First-principles data

ZrPt$_2$S$_3$Se$_3$ (space group #8) / HSE06+D3(BJ) / formation enthalpy: -0.83 eV per atom
Hg$_4$Mg$_2$SeTe$_5$ (space group #8) / HISS / directional harmonic mean hole mass ⟨1/m$_h$*⟩⁻¹: 0.179 m_e
PNO (space group #145) / DFT-LDA (remark: doubtful: it includes the strain energy of another functional's geometry) / formation enthalpy: -1.40 eV per atom; vs expt.: PNO (alloy, I-42d): formation enthalpy = -371.7 kJ/mol, or -1.284 eV/atom (298 K, high-temperature solution calorimetry in sodium molybdate melt)
ZrTaSi (space group #129) / optB88-vdW / mean density of states in a window of roughly ±0.4 eV centred on E$_F$: 0.433 states/eV per atom
MgCdZn$_2$O$_4$ (space group #160) / optB88-vdW (remark: doubtful: it includes the strain energy of another functional's geometry) / formation enthalpy: -1.84 eV per atom
In2Ga3P2As3 (space group Imm2), +2% biaxial strain in the (001) plane, other dimensions held / PET-MAD-S 1.6 (machine-learned potential) (remark: without LO-TO splitting) / maximum zone-center phonon frequency (no LO-TO splitting): 332 cm-1
PoO2 (space group Fm-3m), +3% biaxial strain in the (001) plane / SOGGA (remark: without LO-TO splitting) / maximum zone-center phonon frequency (no LO-TO splitting): 460 cm-1
In$_3$GaP$_4$ (space group #25) / r2SCAN meta-GGA / formation enthalpy: -0.40 eV per atom